Calculated properties

crystal & space group & system & method & result & experiment \\
\hline
Sn₈GeSi₇ & P4̄ & - & PET-OMat-S (machine-learned potential) & isotropic shear modulus μ (Hill approximation) 32.82 GPa; Young's modulus E in the Hill approximation 81.33 GPa; elastic stiffness coefficient c11 84.86 GPa; elastic stiffness coefficient c12 35.78 GPa; elastic stiffness coefficient c13 36.46 GPa; elastic stiffness coefficient c33 80.55 GPa & - \\
Co8NiPt & P3m1 & - & EAM (force field) & isotropic shear modulus μ (Hill approximation) 60.27 GPa; Young's modulus E in the Hill approximation 163.1 GPa; elastic stiffness coefficient c11 254.6 GPa; elastic stiffness coefficient c12 159.6 GPa; elastic stiffness coefficient c13 127.2 GPa; elastic stiffness coefficient c33 325.3 GPa & - \\
Cs₃SeO₄F & I4/mcm & - & SevenNet-0 (machine-learned potential) & isotropic shear modulus μ (Hill approximation) 9.66 GPa; Young's modulus E in the Hill approximation 24.92 GPa; elastic stiffness coefficient c11 28.87 GPa; elastic stiffness coefficient c12 12.23 GPa; elastic stiffness coefficient c13 15.94 GPa; elastic stiffness coefficient c33 33.89 GPa & - \\
Hg2Mg3SSe4 & R3m & - & PET-MAD-S 1.6 (machine-learned potential) & isotropic shear modulus μ (Hill approximation) 15.42 GPa; Young's modulus E in the Hill approximation 41.79 GPa; elastic stiffness coefficient c11 73.58 GPa; elastic stiffness coefficient c12 37.62 GPa; elastic stiffness coefficient c13 33.53 GPa; elastic stiffness coefficient c33 77.33 GPa & - \\
SrCoCuZn & R3m & cell parameters taken from SrPdCuZn & PET-OMat-S (machine-learned potential) & isotropic shear modulus μ (Hill approximation) 19.06 GPa; Young's modulus E in the Hill approximation 47.91 GPa; elastic stiffness coefficient c11 80.98 GPa; elastic stiffness coefficient c12 29.12 GPa; elastic stiffness coefficient c13 6.56 GPa; elastic stiffness coefficient c33 59.15 GPa & - \\
FeCu3C6N6 & P-31m & - & MACE-MPA-0 (machine-learned potential) & isotropic shear modulus μ (Hill approximation) 11.15 GPa; Young's modulus E in the Hill approximation 31.19 GPa; elastic stiffness coefficient c11 51.05 GPa; elastic stiffness coefficient c12 33.19 GPa; elastic stiffness coefficient c13 72.08 GPa; elastic stiffness coefficient c33 187.5 GPa & - \\
SrCa₃O₄ & Pm3̄m & - & r2SCAN & isotropic shear modulus μ (Hill approximation) 74.60 GPa; Young's modulus E in the Hill approximation 182.4 GPa; elastic stiffness coefficient c11 218.6 GPa; elastic stiffness coefficient c12 55.26 GPa; elastic stiffness coefficient c44 70.22 GPa & - \\
cation-ordered rock-salt Li₃NbO₄ & - & - & SevenNet-0 (machine-learned potential) & isotropic shear modulus μ (Hill approximation) 45.47 GPa; Young's modulus E in the Hill approximation 116.8 GPa; elastic stiffness coefficient c11 124.6 GPa; elastic stiffness coefficient c12 72.93 GPa; elastic stiffness coefficient c44 66.42 GPa; Voigt-Reuss-Hill Poisson ratio ν_VRH 0.284 & - \\
HfPtGe & P63mc & - & PET-MAD-S 1.6 (machine-learned potential) & isotropic shear modulus μ (Hill approximation) 53.51 GPa; Young's modulus E in the Hill approximation 143.8 GPa; structural energy difference relative to the Pnma form -27.14 meV per atom; Voigt-Reuss-Hill Poisson ratio ν_VRH 0.344; polycrystalline longitudinal elastic wave velocity v_l 4.008 km s⁻¹; polycrystalline transverse sound velocity 1.956 km s⁻¹ & - \\
Sr₄AuZn₃ & Pmm2 & - & PET-MAD-S 1.6 (machine-learned potential) & isotropic shear modulus μ (Hill approximation) 12.93 GPa; Young's modulus E in the Hill approximation 33.85 GPa; Voigt-Reuss-Hill Poisson ratio ν_VRH 0.309; polycrystalline longitudinal elastic wave velocity v_l 3.046 km s⁻¹; polycrystalline transverse sound velocity 1.601 km s⁻¹; θ_D^el 170.4 K & - \\
Rb₂LiAuH₆ & I4/mmm & - & PET-MAD-S 1.6 (machine-learned potential) & isotropic shear modulus μ (Hill approximation) 13.61 GPa; Young's modulus E in the Hill approximation 31.79 GPa; elastic stiffness coefficient c11 32.83 GPa; elastic stiffness coefficient c12 5.71 GPa; elastic stiffness coefficient c13 8.83 GPa; elastic stiffness coefficient c33 31.22 GPa & - \\
GaAsO4 & P21/c & on the lattice of ScAsO4 & PBEsol & isotropic shear modulus μ (Hill approximation) 93.27 GPa; Young's modulus E in the Hill approximation 226.9 GPa; Voigt-Reuss-Hill Poisson ratio ν_VRH 0.217; polycrystalline longitudinal elastic wave velocity v_l 6.835 km s⁻¹; polycrystalline transverse sound velocity 4.111 km s⁻¹; θ_D^el 618.9 K & - \\
AlTe₂ & P1̄ & - & r2SCAN+D3(BJ) & isotropic shear modulus μ (Hill approximation) 11.24 GPa; Young's modulus E in the Hill approximation 27.92 GPa; Voigt-Reuss-Hill Poisson ratio ν_VRH 0.242 & - \\
In₄Al₃As₄Sb₃ & R3m & - & PET-OMAD-S (machine-learned potential) & isotropic shear modulus μ (Hill approximation) 24.71 GPa; Young's modulus E in the Hill approximation 63.92 GPa; elastic stiffness coefficient c11 88.01 GPa; elastic stiffness coefficient c12 33.46 GPa; elastic stiffness coefficient c13 30.77 GPa; elastic stiffness coefficient c33 97.59 GPa & - \\
TaVIr₁₀ & Imm2 & - & PET-OMat-S (machine-learned potential) & isotropic shear modulus μ (Hill approximation) 165.9 GPa; Young's modulus E in the Hill approximation 423.6 GPa; Voigt-Reuss-Hill Poisson ratio ν_VRH 0.276; polycrystalline longitudinal elastic wave velocity v_l 5.133 km s⁻¹; polycrystalline transverse sound velocity 2.854 km s⁻¹; θ_D^el 386.9 K & - \\
Li₂CdTl & F4̄3m & - & PET-OMAD-S (machine-learned potential) & isotropic shear modulus μ (Hill approximation) 16.32 GPa; Young's modulus E in the Hill approximation 42.82 GPa; elastic stiffness coefficient c11 43.48 GPa; elastic stiffness coefficient c12 35.07 GPa; elastic stiffness coefficient c44 36.65 GPa; Voigt-Reuss-Hill Poisson ratio ν_VRH 0.312 & - \\
Pb₃S₂Se & C2/c & - & r2SCAN & isotropic shear modulus μ (Hill approximation) 30.75 GPa; Young's modulus E in the Hill approximation 77.83 GPa; Voigt-Reuss-Hill Poisson ratio ν_VRH 0.266; polycrystalline longitudinal elastic wave velocity v_l 3.544 km s⁻¹; polycrystalline transverse sound velocity 2.003 km s⁻¹ & - \\
KTiF₂Cl₂ & P4/mmm & - & MACE-MPA-0 (machine-learned potential) & isotropic shear modulus μ (Hill approximation) 17.08 GPa; Young's modulus E in the Hill approximation 45.56 GPa; elastic stiffness coefficient c11 117.6 GPa; elastic stiffness coefficient c12 10.28 GPa; elastic stiffness coefficient c13 14.36 GPa; elastic stiffness coefficient c33 98.50 GPa & - \\
Li₅RhO₄ & C2/m & - & MACE-MPA-0 (machine-learned potential) & isotropic shear modulus μ (Hill approximation) 39.99 GPa; Young's modulus E in the Hill approximation 102.5 GPa; Voigt-Reuss-Hill Poisson ratio ν_VRH 0.281; polycrystalline longitudinal elastic wave velocity v_l 6.417 km s⁻¹; polycrystalline transverse sound velocity 3.540 km s⁻¹; θ_D^el 536.5 K & - \\
Sr₂NbIrO₆ & Fm3̄m & - & PBEsol & isotropic shear modulus μ (Hill approximation) 76.57 GPa; Young's modulus E in the Hill approximation 203.4 GPa; elastic stiffness coefficient c11 384.9 GPa; elastic stiffness coefficient c12 103.7 GPa; elastic stiffness coefficient c44 49.72 GPa & - \\
YPtSn & F4̄3m & - & MACE-MPA-0 (machine-learned potential) & isotropic shear modulus μ (Hill approximation) 16.23 GPa; Young's modulus E in the Hill approximation 44.78 GPa; elastic stiffness coefficient c11 89.23 GPa; elastic stiffness coefficient c12 48.04 GPa; elastic stiffness coefficient c44 13.84 GPa; Voigt-Reuss-Hill Poisson ratio ν_VRH 0.379 & - \\
KLaFeCl₆ & P312 & - & SevenNet-l3i5 (machine-learned potential) & isotropic shear modulus μ (Hill approximation) 4.71 GPa; Young's modulus E in the Hill approximation 12.76 GPa; elastic stiffness coefficient c11 26.92 GPa; elastic stiffness coefficient c12 17.05 GPa; elastic stiffness coefficient c13 9.40 GPa; elastic stiffness coefficient c33 15.23 GPa & - \\
Ag₇Al & I4/mmm & - & PET-OMAD-S (machine-learned potential) & isotropic shear modulus μ (Hill approximation) 38.41 GPa; Young's modulus E in the Hill approximation 103.4 GPa; elastic stiffness coefficient c11 146.6 GPa; elastic stiffness coefficient c12 95.49 GPa; elastic stiffness coefficient c13 95.24 GPa; elastic stiffness coefficient c33 146.0 GPa & - \\
CrP₂ & P6̄m2 & - & LDA & isotropic shear modulus μ (Hill approximation) 84.25 GPa; Young's modulus E in the Hill approximation 214.2 GPa; elastic stiffness coefficient c11 199.7 GPa; elastic stiffness coefficient c12 96.10 GPa; elastic stiffness coefficient c13 102.5 GPa; elastic stiffness coefficient c33 515.4 GPa & - \\
CdHfO₃ & R3̄ & cell parameters taken from CaHfO₃ & r2SCAN & isotropic shear modulus μ (Hill approximation) 47.10 GPa; Young's modulus E in the Hill approximation 127.3 GPa; elastic stiffness coefficient c11 267.7 GPa; elastic stiffness coefficient c12 139.8 GPa; elastic stiffness coefficient c13 83.44 GPa & - \\
Ti₃Mo₄ & I4/mmm & - & PET-MAD-S 1.6 (machine-learned potential) & isotropic shear modulus μ (Hill approximation) 40.95 GPa; Young's modulus E in the Hill approximation 113.0 GPa; elastic stiffness coefficient c11 240.3 GPa; elastic stiffness coefficient c12 114.8 GPa; elastic stiffness coefficient c13 118.5 GPa; elastic stiffness coefficient c33 221.6 GPa & - \\
Cd2Zn2SeTe3 & Amm2 & - & Stillinger-Weber (force field) & isotropic shear modulus μ (Hill approximation) 23.02 GPa; Young's modulus E in the Hill approximation 60.21 GPa; highest Γ-point phonon frequency of the simulation cell 289.3 cm-1; relative energy E_rel (reference: Fmm2 ordering) 8.637 meV per atom; Voigt-Reuss-Hill Poisson ratio ν_VRH 0.308; polycrystalline longitudinal elastic wave velocity v_l 3.797 km s⁻¹ & - \\
In₃Ga₂P₂Sb₃ & C2 & - & PET-MAD-S 1.6 (machine-learned potential) & isotropic shear modulus μ (Hill approximation) 28.30 GPa; Young's modulus E in the Hill approximation 72.01 GPa; Voigt-Reuss-Hill Poisson ratio ν_VRH 0.272; H_V (empirical estimate) 4.273 GPa; polycrystalline longitudinal elastic wave velocity v_l 4.128 km s⁻¹; polycrystalline transverse sound velocity 2.309 km s⁻¹ & - \\
CrTiNbN₃ & P3m1 & - & SevenNet-0 (machine-learned potential) & isotropic shear modulus μ (Hill approximation) 49.61 GPa; Young's modulus E in the Hill approximation 135.2 GPa; elastic stiffness coefficient c11 285.2 GPa; elastic stiffness coefficient c12 212.6 GPa; elastic stiffness coefficient c13 117.6 GPa; elastic stiffness coefficient c33 158.2 GPa & - \\
CuInTe2 & Pmn21 & - & PBEsol & isotropic shear modulus μ (Hill approximation) 17.88 GPa; Young's modulus E in the Hill approximation 47.81 GPa; structural energy difference relative to the I4̄2d form 46.23 meV per atom; Voigt-Reuss-Hill Poisson ratio ν_VRH 0.337; polycrystalline longitudinal elastic wave velocity v_l 3.465 km s⁻¹; polycrystalline transverse sound velocity 1.718 km s⁻¹ & CuInTe2 (I-42d): longitudinal speed of sound = 3.52 km/s (at room temperature, by ultrasonic pulse-echo, on a polycrystal), transverse speed of sound = 1.85 km/s (at room temperature, by ultrasonic pulse-echo, on a polycrystal); CuInTe2 (chalcopyrite, I-42d): Young's modulus = 64 GPa (ultrasound); CuInTe2 (I-42d): Poisson's ratio = 0.313 \\
Fe₃Au₈ & C2/m & cell parameters taken from Fe₃Pd₈ & EAM (force field) & isotropic shear modulus μ (Hill approximation) 50.77 GPa; Young's modulus E in the Hill approximation 142.8 GPa; Voigt-Reuss-Hill Poisson ratio ν_VRH 0.406; polycrystalline longitudinal elastic wave velocity v_l 4.123 km s⁻¹; polycrystalline transverse sound velocity 1.640 km s⁻¹; θ_D^el 229.8 K & - \\
Ga₃Al₂P₄Bi & R3m & - & PET-MAD-S 1.6 (machine-learned potential) & isotropic shear modulus μ (Hill approximation) 37.89 GPa; Young's modulus E in the Hill approximation 95.98 GPa; elastic stiffness coefficient c11 122.2 GPa; elastic stiffness coefficient c12 43.05 GPa; elastic stiffness coefficient c13 37.33 GPa; elastic stiffness coefficient c33 136.8 GPa & - \\